Calculated properties

Experiment gives Ni4Mo (I4/m) a volume of 11.66 Å³/atom (diffraction). According to GGA-PBEsol, beta-Ni4Mo has an average volume per atom of 11.2 Å^3/atom.
According to r²SCAN, Au3O4 [P2_1/c] has an average volume per atom of 14.0 Å^3/atom.
At the r²SCAN level, HfZn2Ga2 [Cmcm] shows an average volume per atom of 16.0 Å^3/atom.
At the r2SCAN+rVV10 level, CsCuCdSe2 [Cmme] shows an average volume per atom of 28.8 Å^3/atom.
At the r²SCAN level, CsMgZn3P3 [Pmm2] shows an average volume per atom of 22.2 Å^3/atom.
Experiment gives Lu4Ba3O9 (R3) a volume of 16.24 Å³/atom (diffraction). According to HSE06, Lu4Ba3O9 [R32] has an average volume per atom of 16.4 Å^3/atom.
At the HSE06 level, BiBaLi [P4/nmm] shows an average volume per atom of 32.5 Å^3/atom.
According to LDA, K2NiCl5 [I4mm] has an average volume per atom of 23.9 Å^3/atom.
According to GGA-PBEsol, ordered Cd0.8Zn0.2S0.8Se0.2 [Imm2] has an average volume per atom of 24.1 Å^3/atom.
At the GGA-PBEsol level, ordered Mg0.2Zn0.8Se0.2S0.8 [Cm] shows an average volume per atom of 20.5 Å^3/atom.
At the r²SCAN level, TaPt2Pd [Pmmn] shows an average volume per atom of 15.4 Å^3/atom.
According to GGA-PBEsol, Ni3Pt4Fe [I4/mmm] has an average volume per atom of 13.0 Å^3/atom.
At the PET-OMAD-S (machine-learned potential) level, Hf4CN2 [P1] shows an average volume per atom of 13.3 Å^3/atom.
According to HSE06+D3, ordered Al0.75Ga0.25SF [P3m1] has an average volume per atom of 19.6 Å^3/atom.
According to GGA-PBEsol, Be4RbAs2P [C2/m] has an average volume per atom of 16.9 Å^3/atom.
According to GGA-PBEsol, Al2GaCu8 [P-1] (remark: doubtful: it relaxed to a cell whose proportions differ from the given one's by over 8%) has an average volume per atom of 12.1 Å^3/atom.